formula; space group; system; method; result; measured
ThCo; Cmcm; (010) surface, no spin; r2SCAN+rVV10; surface energy 1.21 J m-2; -
cobalt(II) aluminate (CoAl2O4); Pnma; neutral oxygen vacancy; r2SCAN+U+rVV10; net moment change per monovacancy (ΔM_vac) 0.00 Bohr magnetons; -
Nd2O3; P-3m1; -; r2SCAN0; heat of formation -3.69 eV per atom; formation enthalpy = -3.748 eV/atom (powder, 298 K, solution calorimetry)
Mo2K3O8; C2/c; -; r2SCAN+U; bulk modulus 27 GPa; -
HgBaSe2; Pnma; -; HSE; computed energy band gap 2.60 eV; HgBaSe2 (Pmc21): band gap = 1.56 eV (optical diffuse reflectance spectroscopy)
Sn11Mg4Te16; P4/mmm; -; r2SCAN+rVV10; heat of formation -0.42 eV per atom; -
manganese disilicide (MnSi2); P4/mmm; -; r²SCAN; V/N 12.8 Å³/atom; -
Al7Ga4Sc3; C2/m; -; r²SCAN; magnetic moment per atom 0.00 μB/atom; -
Tc4Mo18Nb3S47; Cm; -; r2SCAN+rVV10; "theoretical density 4.93 g cm⁻³; energy relative to competing phases 66 meV per atom; cohesive energy (E_coh) 5.10 eV per atom"; -
Ag2CuTaTe4; P-42m; -; r²SCAN; "theoretical density 6.51 g cm⁻³; energy relative to competing phases -6 meV per atom; cohesive energy (E_coh) 3.62 eV per atom"; -
CuPt2O3; Cccm; -; r²SCAN; "site magnetic moment (max.) 0.58 Bohr magnetons; volume magnetization μ0M 0.00 T; energy by which FM order is favored over the best competing order -33 meV per magnetic atom"; -
Al3Au2Pd3Ni; I4mm; -; r²SCAN; magnetic moment per atom 0.00 μB/atom; -
La3Ag4Zn2As6; P31m; -; r²SCAN; V/N 22.9 Å³/atom; -
HfAlTe; P4/nmm; -; r²SCAN; heat of formation -0.54 eV per atom; -
dicalcium ruthenate (Ca2RuO4); Pbca; (010) surface; r²SCAN; surface energy 1.17 J m-2; -
hexagonal Laves phase Al2Hf; -; (10-11) surface; r²SCAN; surface energy 1.86 J m-2; -
Sm2Zr2O5SeS; P4/nmm; -; r²SCAN; bulk modulus 128 GPa; -
NbSc15Bi12Ca16S20; R3m; -; r2SCAN+rVV10; heat of formation -1.75 eV per atom; -
Ga4Co2Fe; I4/mmm; -; r²SCAN; V/N 13.3 Å³/atom; -
Mg3Be4Te7; C2; -; r²SCAN; magnetic moment per atom 0.00 μB/atom; -
CoFeLi4N2; P-3m1; -; a learned potential, on slabs that it relaxed and DFT didn't; "⟨γ⟩_Wulff (MLIP-relaxed slabs, not DFT-relaxed) 0.71 J m-2; relative area of the predominant {hkl} family on the equilibrium crystal shape (ECS), from MLIP-optimized slabs without DFT reoptimization 78 %; equilibrium morphology flatness from MLFF-optimised slabs without DFT re-optimisation 1; elongation of the Wulff polyhedron based on surface slabs relaxed by a machine-learned force field instead of DFT 2.72; equilibrium morphology sphericity (slabs optimised by ML potential, not by DFT) 0.81"; -
V2Lu2Si3O12; I4_1/acd; -; r2SCAN+U+rVV10; "modulus of rigidity (G) 86 GPa; modulus of elasticity 222 GPa"; -
layered lithium chromite; R-3m; -; r²SCAN; "site magnetic moment (max.) 2.37 Bohr magnetons; volume magnetization μ0M 0.00 T; energy by which FM order is favored over the best competing order -65.4 meV per magnetic atom"; ordered moment = 2.68 μB (for Cr, give or take 0.13)
Co3Mn2Ge; P-3m1; (0001) surface; r²SCAN; surface energy 2.32 J m-2; -
Hf2GeSeS4; R-3m; -; r²SCAN; heat of formation -1.42 eV per atom; -
ZrV17B36; P6/mmm; (0001) surface; r²SCAN; surface energy 3.33 J m-2; -
Pd3Y7; P6_3mc; non-spin-polarized; r²SCAN; computed energy band gap 0.00 eV; -
CoSr2N2; I4/mmm; -; r²SCAN; "modulus of rigidity (G) 42 GPa; modulus of elasticity 106 GPa"; -
AgBa; Pnma; -; r²SCAN; magnetic moment per atom 0.00 μB/atom; -
GeSi38BC39As; P1; -; r²SCAN; "theoretical density 3.36 g cm⁻³; energy relative to competing phases 40 meV per atom; cohesive energy (E_coh) 6.34 eV per atom"; -
Be3Ag21Mg8; R3m; -; r²SCAN; magnetic moment per atom 0.00 μB/atom; -
MgThAsN; R-3m; -; r²SCAN; magnetic moment per atom 0.00 μB/atom; -